First-principles data

Q: What does DFT-r2SCAN give for spinel cadmium aluminate [Fd-3m]?
A: The energy of formation is -2.7 eV per atom.
Measurements on CdAl2O4 (Fd-3m) find a formation enthalpy of -1917 kJ/mol (298 K, Kubaschewski's thermochemical tables).

Task: estimate the DFT-r2SCAN result for Y4Ni2Zn3 [Cmmm].
Answer: shear modulus 37 GPa and Young's modulus 95 GPa